tetragonal MnSrSi (P4/nmm, No. 129); r2SCAN meta-GGA; calculated energy gap: 0.0 eV
RbLiMnI4 (I-4); r2SCAN+U; mean atomic volume: 43 Å3/atom
monoclinic NbPbS3 (Pc, No. 7); r2SCAN meta-GGA; mean atomic volume: 24 Å3/atom
tetragonal Ga2LiNaTe4 (I-4, No. 82); HSEsol; mean atomic volume: 31 Å3/atom
MnVO3 (P1); r2SCAN meta-GGA; ΔHf: -2.4 eV/atom
monoclinic NbNi2Li5O8 (P2, No. 3); r2SCAN meta-GGA; net magnetization: 0.0 μB/atom
trigonal UCr2O6 (P-31m, No. 162); r2SCAN+U; calculated density: 7.25 g cm⁻³; E_hull (compound itself excluded from the hull): -21 meV atom⁻¹ [lab value: UCr2O6 (phase not stated): density = 7.31 g/cm³ (calculated from X-ray cell, powder X-ray diffraction)]
GeB4O8 (C2/c); r2SCAN+rVV10; calculated density: 2.97 g cm⁻³; E_hull (compound itself excluded from the hull): 55 meV atom⁻¹; cohesive energy per atom: 6.37 eV/atom
cubic BiAgLi2 (F-43m, No. 216); DFT (PBE); ΔHf: -0.4 eV/atom
tetragonal ditungsten boride (I4/mcm, No. 140); r2SCAN meta-GGA; calculated density: 17.09 g cm⁻³; E_hull (compound itself excluded from the hull): -13 meV atom⁻¹; cohesive energy per atom: 7.64 eV/atom; density of states at the Fermi energy: 0.54 per eV per atom [lab value: density = 17.13 g/cm³ (X-ray density)]
triclinic LiGeBO3 (P-1, No. 2); HSE06 hybrid DFT; mean atomic volume: 13 Å3/atom
triclinic MgCu2O4 (P-1, No. 2); r2SCAN meta-GGA; mean atomic volume: 11 Å3/atom
trigonal W2Mg3Cl12 (P-31m, No. 162); r2SCAN+U; calculated energy gap: 4.3 eV
Na4OI2 (I4/mmm); DFT (PBE); ΔHf: -1.3 eV/atom
triclinic Mn2LiGeO6 (P-1, No. 2), element: Li; r2SCAN+U; energy above the convex hull with all lithium removed: 113 meV atom⁻¹
orthorhombic TiZrN2Cl2 (Pmm2, No. 25); HSE06 hybrid DFT; calculated lowest direct bandgap: 2.05 eV
ZnHfN2 (P3m1); HSE06 hybrid DFT; calculated lowest direct bandgap: 3.73 eV
LuNi3Si2 (P6/mmm); DFT (PBE); calculated density: 8.22 g cm⁻³; E_hull (compound itself excluded from the hull): 35 meV atom⁻¹; cohesive energy per atom: 5.31 eV/atom; density of states at the Fermi energy: 0.65 per eV per atom
orthorhombic FeGdC2 (Amm2, No. 38); r2SCAN+rVV10, under hydrostatic pressure; bulk modulus from hydrostatic compression: 148 GPa
monoclinic MoRb2O2S2 (C2/c, No. 15); r2SCAN+rVV10; calculated energy gap: 2.3 eV
rhombohedral Fe5NiO8 (R-3m, No. 166); r2SCAN+U; net magnetization: 0.6 μB/atom
tetragonal Ni3Mg4O8 (I4/mmm, No. 139); r2SCAN+U; calculated density: 4.62 g cm⁻³; E_hull (compound itself excluded from the hull): -16 meV atom⁻¹
Ca2HfO4 (P21/c); an optimally tuned hybrid (PBE-based, with a spin-orbit correction); calculated Eg^dir − Eg (optimally tuned hybrid): 0.03 eV
hexagonal V2Zr (P63/mmc, No. 194); r2SCAN meta-GGA; mean atomic volume: 17 Å3/atom [lab value: V2Zr (Fd-3m): volume = 17.23 Å³/atom (diffraction)]
Cu3Mg5O8 (Pccm); r2SCAN meta-GGA; mean atomic volume: 9 Å3/atom
NaMnHS (Cc); r2SCAN+rVV10; calculated density: 2.76 g cm⁻³; cohesive energy per atom: 3.20 eV/atom
tetragonal NiHoSb2 (P4/nmm, No. 129), compare: mixture; DFT-LDA (remark: 4f levels left out); LDA equilibrium volume: 20.51 Å3/atom; LDA-calculated formation enthalpy ΔHf at 0 K: -0.742 eV/atom
monoclinic Ta2ScFeO8 (P2/m, No. 10); HSE06 hybrid DFT; HSE06 band gap reduction on ferromagnetic spin alignment: 0.10 eV; HSE06 electronic gap with all magnetic moments aligned parallel: 3.33 eV
BaPtP (P-6m2); r2SCAN meta-GGA; mean atomic volume: 24 Å3/atom
TlZnBr3 (Pm-3m); r2SCAN+rVV10; ΔHf: -0.9 eV/atom
LaBi2O4Cl (P4/mmm); r2SCAN meta-GGA; compression modulus: 70 GPa
rhombohedral ThCoBr6 (R3, No. 146); r2SCAN+U; ΔHf: -1.5 eV/atom